Calculated properties

Cs8Zn3BeTi4O16 (C2) | r2SCAN | computed E_gap: 4.8 eV
LaSbSiO6 (P-6c2) | HSEsol | computed E_gap: 5.8 eV
tetragonal Ni3As (I-4) | r2SCAN | computed E_gap: 0.0 eV
tetragonal MgZn(CN2)2 (I-42d) | HSE06 | computed E_gap: 4.7 eV
orthorhombic KCu2VO4 (Pmn21) | HSE06 | computed E_gap: 3.2 eV
α-NbO2 (I41/a) | HSE06 | computed E_gap: 1.5 eV [expt.: band gap 0.88 eV]
TaIrBe2 (F-43m) | HSE06 | computed E_gap: 1.3 eV
Zn3SeS2 (Imm2) | HSE06 | computed E_gap: 2.9 eV
Ag2HgCl4 (Cmmm) | HSE06 | computed E_gap: 2.2 eV
tetragonal Be2Al2CSeS2 (P-4m2) | HSE06 | computed E_gap: 2.1 eV
tetragonal HfCu (P4/nmm) | r2SCAN+D4 | computed E_gap: 0.0 eV
monoclinic Cd2In6Sn2AsP9 (C2) | HSE06 | computed E_gap: 1.2 eV
hexagonal YNbN2 (P63/mmc) | r2SCAN | computed E_gap: 0.1 eV
cubic CsRbCa2H6 (Fm-3m) | HSE06 | computed E_gap: 4.4 eV
V4S7 (P21/m) | HSE06 | computed E_gap: 0.0 eV
TlSbSiO5 (R-3) | HSE06 | computed E_gap: 3.4 eV
rhombohedral SnSb2Se (R3m) | HSE06+D3 | computed E_gap: 0.0 eV
chalcopyrite MgSiP2 (I-42d) | HSE06 | computed E_gap: 2.0 eV [expt.: band gap 2.03 eV (chalcopyrite, 298 K, pseudodirect, E perpendicular to c, photoconductivity)]
trigonal Mo2SiS6 (P-3m1) | G0W0 with spin-orbit coupling | computed E_gap: 1.3 eV
monoclinic Li2AlBTe4 (Pc) | B3LYP | computed E_gap: 3.0 eV
trigonal CuBe2CrO4 (P-3m1) | r2SCAN+U | computed E_gap: 3.2 eV
rhombohedral CdZnSeS (R3m) | r2SCAN | computed E_gap: 1.1 eV [expt.: Cd0.5Zn0.5S0.5Se0.5 (wurtzite, P63mc): band gap 2.45 eV (film, 300 K, optical transmission)]
tetragonal Al4GeSiTe2 (I-42m) | HSE06 | computed E_gap: 0.9 eV
BaSe2 (I4/mcm) | HSE06 | computed E_gap: 1.7 eV